First-principles data

1. Fe4Ge [I4/m, tetragonal], spins up-up-down: DFT-PBEsol average nearest-neighbor distance 2.437 Å
2. BaYCu2Pb2 [P-3m1]: DFT (r2SCAN) formation enthalpy -0.48 eV/atom
3. cubic Laves phase CaNi2: optPBE-vdW ν_VRH 0.303, v_L (polycrystal) 5.115 km/s, polycrystalline shear wave velocity 2.720 km/s, Debye temperature from elastic wave velocities 362.0 K
4. Mg2Cd2ZnO5 [Cm, monoclinic]: MACE-MPA-0 (machine-learned potential) lowest q = 0 optical phonon frequency ν_opt (minus sign if imaginary) 61.82 1/cm
5. Pd2AlPb [P21/c]: HISS+SOC calculated VBM–CBM gap 0.00 eV
6. Si4Ge3Sn [Amm2, orthorhombic]: hybrid DFT (HSE06) maximum first-shell Sn–neighbour separation r_max 2.538 Å
7. C3HClO3 [P21/c, monoclinic]: rVV10 effective mass of electrons 4.36 mₑ
8. Cs2LiScCl6 [Fm-3m, cubic]: TPSS cell volume per atom 27.8 Å³/atom; vs experimental value: Cs2LiScCl6 (R-3m): volume 27.66 Å³/atom (diffraction)